{"formula": "CuAu-ordered In0.5Ga0.5P", "case": "(001) biaxial strain, ε∥ = +3%, ε⊥ = 0", "xc": "MS2", "theoretical minimum vertical band gap [eV]": 0.871, "experiment": "unstrained In0.5Ga0.5P (alloy, F-43m): band gap 1.9 eV (298 K, direct, random alloy (disordered Ga/In))"}
{"formula": "trigonal ordered Mg0.25Zn0.75O", "sg": "P3m1", "case": "(0001) biaxial strain, ε = -2.4%", "xc": "DFT (PBEsol)", "me* [m_0]": 0.20}
{"formula": "B2 ErZn", "case": "[110] axis strained uniaxially by -2%", "xc": "r²SCAN+D4", "density of states within about 0.2 eV of the Fermi energy [states/eV per atom]": 1.239, "mean Fermi velocity ⟨vF⟩ [10⁵ m/s]": 2.446, "electron spin polarization in an energy window around EF [%]": -44.25, "maximum local spin moment [μB]": 2.780, "uniaxial normal stress (compression negative) [GPa]": -2.168}
{"formula": "cubic perovskite BaTiO3", "case": "-2.4% uniaxial deformation along [110], cell otherwise fixed", "xc": "rigid-ion Morse (force field)", "lowest ω_opt(Γ) (< 0 if imaginary) [cm-1]": 191.8}
{"formula": "orthorhombic Pd2Au", "sg": "Immm", "case": "[100]–[010] shear strain: +2.25%", "xc": "DFT (r2SCAN)", "density of states within about 0.2 eV of the Fermi energy [states/eV per atom]": 1.214, "energy difference ΔE with respect to the unstrained lattice [meV atom⁻¹]": 1.781, "τ_shear [GPa]": 1.582}
{"formula": "hexagonal MoSeTe", "sg": "P63mc", "case": "(0001) biaxial strain, ε = +1%", "xc": "PBE+D2", "energy difference ΔE with respect to the unstrained lattice [meV atom⁻¹]": 2.647, "average in-plane stress (σxx + σyy)/2 (tensile > 0) [GPa]": 1.823}
{"formula": "cubic Laves phase Au2Na", "xc": "DFT (r2SCAN)", "volumetric mass density [g/cm^3]": 11.45, "average nearest-neighbor distance [angstrom]": 2.935, "lattice constant a [angstrom]": 7.851, "mean Na-site bond distance (CN = 16) [angstrom]": 3.291, "experiment": "a = 7.79 Å (C15 (Cu2Mg type))"}
{"formula": "CaTiO2F2", "sg": "R3m", "xc": "SevenNet-0 (machine-learned potential)", "formation energy from the elements [eV/atom]": -3.2}
{"formula": "CuAu-type In0.5Ga0.5As", "xc": "PET-OMat-S (machine-learned potential)", "volume per atom [A^3/atom]": 27}
{"formula": "CHfSiO6", "sg": "P1", "case": "+2% biaxial strain in the (100) plane", "xc": "DFT (PBEsol)", "distance from C to its farthest first-shell neighbor [angstrom]": 1.536, "strain perpendicular to the (100) plane [%]": -1.371}
{"formula": "tetragonal ordered Sn0.1Si0.9", "sg": "I-4", "xc": "AM05", "remark": "doubtful: it includes the strain energy of another functional's geometry", "formation energy from the elements [eV/atom]": 0.0}
{"formula": "tetragonal ordered Hf0.5Ti0.5N", "sg": "P4/mmm", "xc": "DFT (PBE)", "remark": "without LO-TO splitting", "highest optical phonon frequency at Γ [cm-1]": 543}
{"formula": "cubic Ag3Sn", "sg": "Pm-3m", "xc": "DFT (PBEsol)", "remark": "without LO-TO splitting", "highest optical phonon frequency at Γ [cm-1]": 150}
{"formula": "hexagonal BN", "sg": "P-6m2", "case": "(0001) biaxial strain, ε = -3%", "xc": "HSE06@PBE", "theoretical bandgap energy [eV]": 5.8, "experiment": "unstrained BN (P-6m2): optical gap 6.04 eV (deep-UV cryogenic micro-photoluminescence of the exciton)"}
{"formula": "orthorhombic Pb2SnTiS6", "sg": "Amm2", "xc": "PET-OMat-S (machine-learned potential)", "lowest ω_opt(Γ) (< 0 if imaginary) [cm-1]": -73.45}
{"formula": "HfTiC2", "sg": "Pmmn", "xc": "PET-MAD-S 1.6 (machine-learned potential)", "formation energy from the elements [eV/atom]": -1.1}
{"formula": "Mn2SeTe", "sg": "P-6m2", "case": "+0.8% biaxial strain in the (0001) plane", "xc": "rev-vdW-DF2", "remark": "doubtful", "density of states within about 0.2 eV of the Fermi energy [states/eV per atom]": 0.113}
{"formula": "trigonal Al3B3N5P", "sg": "P3m1", "case": "external pressure of 2 GPa", "xc": "PET-OMat-S+D3(BJ) (machine-learned potential)", "volume per atom [A^3/atom]": 9}
{"formula": "monoclinic In3Al2BAs6", "sg": "Cm", "xc": "SevenNet-0 (machine-learned potential)", "remark": "without LO-TO splitting", "highest optical phonon frequency at Γ [cm-1]": 551}
{"formula": "ReNbTe4", "sg": "P3m1", "case": "at 3 GPa", "xc": "rev-vdW-DF2", "density of states within about 0.2 eV of the Fermi energy [states/eV per atom]": 0.697}
{"formula": "Hf2ZrSnSe8", "case": "atomically thin sheet", "xc": "SCAN", "electron work function [eV]": 6.0}
{"formula": "orthorhombic W2Ta3", "sg": "Fmmm", "xc": "EAM (force field)", "volume per atom [A^3/atom]": 17}
{"formula": "hexagonal PdNiSi", "sg": "P63/mmc", "xc": "DFT (LDA)", "electronic DOS g(EF) [states/eV per atom]": 0.525}
{"formula": "FeClI", "case": "sheet", "xc": "hybrid DFT (HSE06)", "theoretical bandgap energy [eV]": 0.0}
{"formula": "InLiO", "sg": "C2/m", "xc": "DFT (r2SCAN)", "density of states within about 0.4 eV of the Fermi energy [states/eV per atom]": 0.115}
{"formula": "tetragonal Na3Cu2F5", "sg": "I4/mmm", "xc": "DFT (PBEsol)", "remark": "doubtful: the gap is so narrow that the bands may be inverted", "directionally averaged hole effective mass (harmonic mean) [m_0]": 4.227}
{"formula": "AgPb3", "sg": "P63/mmc", "xc": "DFT (LDA)", "density of states within about 0.2 eV of the Fermi energy [states/eV per atom]": 0.432}
{"formula": "orthorhombic Li3PS2Se2", "sg": "Fmm2", "xc": "DFT (PBE)", "remark": "doubtful: the cell's symmetry or starting geometry may have kept it from a lower structure", "volume per atom [A^3/atom]": 22}
{"formula": "MnP-type NiSi", "sg": "Pnma", "xc": "PET-OMat-S (machine-learned potential)", "volume per atom [A^3/atom]": 12, "experiment": "volume 12.09 Å³/atom (diffraction)"}
{"formula": "GeSi2C2Sn", "sg": "P3m1", "xc": "DFT (PBEsol)", "lattice constant a [angstrom]": 3.488, "length of lattice vector c [angstrom]": 8.743, "volumetric mass density [g/cm^3]": 4.894, "average nearest-neighbor distance [angstrom]": 1.992, "d_min(Si–first shell) [angstrom]": 1.861, "distance from Si to its farthest first-shell neighbor [angstrom]": 2.088}
{"formula": "NaCl-type YbS", "xc": "DFT (PBE)", "remark": "4f levels left out", "directionally averaged hole effective mass (harmonic mean) [m_0]": 0.425}
{"formula": "In4AlGaAs2Sb4", "sg": "Cm", "case": "+1% biaxial strain in the (010) plane", "xc": "DFT (PBEsol)", "lattice constant a [angstrom]": 7.709, "b-axis length [angstrom]": 13.20, "length of lattice vector c [angstrom]": 7.712, "volumetric mass density [g/cm^3]": 5.364, "average nearest-neighbor distance [angstrom]": 2.624, "d_min(Al–first shell) [angstrom]": 2.561}